DFT results

* W2BaO6 (P-31m): r²SCAN V/N 15.5 Å³ per atom
* tetragonal HfSrO3: HSE V/N 13.6 Å³ per atom
* AlGa3NP3 (Pmm2): GFN1-xTB (tight binding) V/N 19.6 Å³ per atom
* SnAu6Rb2Si (R3m): r²SCAN V/N 25.6 Å³ per atom
* L11 CuPt, (10-10)-plane biaxial strain: -0.8%: GGA-PBEsol V/N 13.3 Å³ per atom
* Pd2C (I4/mcm): r²SCAN (remark: doubtful) V/N 12.4 Å³ per atom
* Al3B4N6As (R3m): MS-PBEl V/N 9.1 Å³ per atom
* Cu5TaTi4 (P4/mmm): r²SCAN V/N 14.2 Å³ per atom
* TaSc2C2 (C2/c): HISS+SOC V/N 14.4 Å³ per atom
* Ag8In3Sn (R3m): GGA-PBEsol V/N 19.5 Å³ per atom
* MgPdPtPr (P63mc): PET-OMat-S (machine-learned potential) V/N 21.3 Å³ per atom
* Sn4Pt (Ccce): MS-B86bl V/N 23.7 Å³ per atom; vs experimental value: volume 23.39 Å³/atom (diffraction)
* ScCsS2 (R-3m): LAK V/N 26.6 Å³ per atom
* Rh2SrO6 (P-31m): GGA-PBEsol V/N 13.4 Å³ per atom
* Zn3P2O8 (Cmce): GGA-PBEsol V/N 11.3 Å³ per atom; vs experimental value: Zn3P2O8 (C2/c): volume 12.80 Å³/atom (diffraction)
* WZr6Sb2 (P-62m): PET-OMat-S (machine-learned potential) V/N 22.2 Å³ per atom
* LiSeAsS (Cm), -1% biaxial strain in the (100) plane: r²SCAN V/N 20.3 Å³ per atom
* InAu6Sr2 (Fm-3m), under 0.5 GPa pressure: r²SCAN V/N 23.8 Å³ per atom
* PbZr3O (Cmcm): OFR2 V/N 18.3 Å³ per atom
* Co9CrV2 (P4/mmm): HSE12 V/N 10.2 Å³ per atom
* orthorhombic tridymite (SiO2) (C2221), (010)-plane biaxial strain: +2.4%: non-SCC DFTB (tight binding) V/N 14.5 Å³ per atom; vs experimental value: unstrained SiO2 (C2221): volume 15.08 Å³/atom (diffraction)
* AlHf3N2 (Immm): SOGGA V/N 14.4 Å³ per atom
* AgTeS2 (Pmn21), under 3 GPa pressure: MACE-MPA-0 (machine-learned potential) V/N 23.3 Å³ per atom
* Au5Co (P4/mmm), (001)-plane biaxial strain: +1.5%: OFR2 V/N 16.3 Å³ per atom